| compound | symmetry | system | theory | remark | result | expt. |
|---|---|---|---|---|---|---|
| CaCO | I4mm | (100) surface, 7.2 Å film | DFT (PBEsol) | - | mean nearest-neighbor separation 1.640 Å; film thickness measured between the outermost atomic centers 5.953 Å; minimum interatomic distance 1.224 Å | - |
| W3Ge2Si4 | Fmm2, No. 42 | V_W⁰ defect (next to 4 Ge and 6 Si), vs. pure elements, 27 atoms/cell | PET-OMAD-S (machine-learned potential) | - | defect formation enthalpy ΔHf 2.7 eV | - |
| YSc2In2N5 | C2/m, No. 12 | (100) slab, 18.7 Å thick layer | HSEsol | - | ionization potential (IP) 5.2 eV | - |
| TaNb2N3 | P-6m2, No. 187 | substitutional vanadium on the Ta site, on 1 of 4 sublattice sites | DFT (PBEsol) | - | substitutional energy 0.2 eV | - |
| InGa2As3 | Imm2, No. 44 | (100) slab, 4.1 Å thick layer | DFT (PBE) | - | surface energy σ 0.4 J m-2 | - |
| Pt3Pd2 | C2/m, No. 12 | - | EAM (force field) | - | mean atomic volume 15 A^3/atom | - |
| ordered Hf0.5Zr0.5MoC2 | C2/m, No. 12 | (010) slab, 6.3 Å thick layer | PET-MAD-S 1.6 (machine-learned potential) | - | surface energy σ 2.9 J m-2 | - |
| NbMoSe3Te | P3m1 | neutral Mo-on-Se antisite (site 2 of 3), under +0.8% of biaxial strain in the (0001) plane (on the ordered crystal's own axes), 24-atom cell, from the pure elements | DFT-LDA | doubtful: it includes the strain energy of another functional's geometry | defect formation enthalpy ΔHf 4.0 eV | - |
| CsCl-type CsAu | Pm-3m | (110) surface, 9.3 Å film | DFT (PBE) | - | CBM depth below vacuum 2.4 eV | CsAu (Pm-3m): electron affinity = 1.4 eV |
| ordered Bi2Se0.5S0.5 | P-3m1, No. 164 | Cl_S defect, on 1 of 6 sublattice sites | PBE+D3(BJ) | - | density of states within about 0.4 eV of the Fermi energy 0.376 states/eV per atom | - |
| Ge4H | - | free-standing 2D crystal, outermost H replaced by Cl | BLYP | - | ionization potential (IP) 5.5 eV | - |
| ordered ZnS0.4Se0.4Te0.2 | Imm2, No. 44 | (100) slab, 4.0 Å thick layer | r2SCAN meta-GGA | - | surface energy σ 0.3 J m-2 | - |
| SnGeSi | Pm, No. 6 | V_Sn⁰ defect (next to 2 Ge, 1 Si and 1 Sn), vs. pure elements, 24 atoms/cell | r2SCAN meta-GGA | doubtful: it includes the strain energy of another functional's geometry | defect formation enthalpy ΔHf 3.0 eV | - |
| delafossite CuInO2 | - | (10-10) slab, 4.8 Å thick layer | revPBE+D3(BJ) | - | WF 5.5 eV | - |
| In5GaAl3Sb3As6 | P31m | - | DFT (PBEsol) | - | theoretical Eg 0.0 eV | - |
| rutile TiO2 | - | - | DFT (PBEsol) | - | mean atomic volume 10 A^3/atom | volume = 10.40 Å³/atom (diffraction) |
| Ru2PtNi | P4mm | (110) surface, 3.8 Å film | WC | - | density of states within about 0.2 eV of the Fermi energy 1.554 states/eV per atom | - |
| C54 TiSi2 | Fddd, No. 70 | (001) slab, 8.5 Å thick layer | DFT-LDA | - | surface energy σ 2.3 J m-2 | - |
| ordered Ga0.25Al0.75N | Pm, No. 6 | Zn_Al defect (site 3 of 3), on 1 of 12 sublattice sites | DFT (PBEsol) | - | lattice parameter along the a axis 5.047 Å; b-axis lattice constant 3.137 Å; unit-cell edge length c 5.449 Å; average distance from the dopant site to its 4 nearest neighbors 2.007 Å; change in average atomic volume 0.874 % | - |
| ordered Sn0.25Ge0.75 | P3m1, No. 156 | (11-20) slab, 4.2 Å layer with hydrogen surface passivation | DFT-LDA | - | theoretical Eg 2.5 eV | - |
| Al2O3 | R3m, No. 160 | (11-20) slab, 9.1 Å thick layer | DFT (PBE) | - | theoretical Eg 3.4 eV | bulk Al2O3 (phase not stated): band gap = 8.7 eV (approximate value) |
| ordered W0.5Mo0.5B2 | P-3m1, No. 164 | V_Mo⁰ defect, supercell of 48 atoms | DFT (PBEsol) | - | density of states within about 0.4 eV of the Fermi energy 0.274 states/eV per atom | - |
| ordered Sc0.4In0.4Al0.2N | C2/m, No. 12 | V_In⁰ defect, vs. pure elements, 30 atoms/cell | PET-OMat-S (machine-learned potential) | - | defect formation enthalpy ΔHf 3.7 eV | - |
| CdInAlO4 | Imma, No. 74 | P_O defect (next to 1 Al, 1 Cd and 2 In), on 1 of 16 sublattice sites | MACE-MPA-0 (machine-learned potential) | - | substitutional energy 5.6 eV | - |
| α-cristobalite SiO2 | P41212 | (100) surface, 5.0 Å film | r2SCAN meta-GGA | - | ionization potential (IP) 8.9 eV | SiO2 (amorphous): ionisation energy = 9.4 eV |
| ordered ZnS0.5Se0.5 | P3m1, No. 156 | V_S⁰ defect (site 1 of 3), vs. pure elements, 48 atoms/cell | DFT (PBEsol) | - | defect formation enthalpy ΔHf 3.8 eV | - |
| AlN | - | H_i⁰ defect, 48-atom simulation cell, Al-rich chemical potentials | WC | doubtful: it includes the strain energy of another functional's geometry | defect formation enthalpy ΔHf 2.7 eV | - |
| Ti3Zr3N4 | Cm | - | DFT (PBEsol) | - | density of states within about 0.4 eV of the Fermi energy 0.618 states/eV per atom | - |
| CoFe | Imma, No. 74 | - | DFT (PBEsol) | - | formation energy 0.0 eV per atom | - |
| ordered Ba0.5Sr0.5RuO3 | Amm2, No. 38 | N_O defect (site 2 of 4), on 1 of 18 sublattice sites | r2SCAN meta-GGA | doubtful | total magnetization of the cell 8.978 μB | - |
| Cs2HgO2 | I4/mmm, No. 139 | (110) slab, 12.8 Å thick layer | HSE06@PBE | - | theoretical lowest direct bandgap 3.539 eV | - |
| ordered SnS1.5Te0.5 | P3m1, No. 156 | V_S⁰ defect (site 1 of 3), vs. pure elements, 24 atoms/cell | rev-vdW-DF2 | doubtful: it includes the strain energy of another functional's geometry | defect formation enthalpy ΔHf 1.7 eV | - |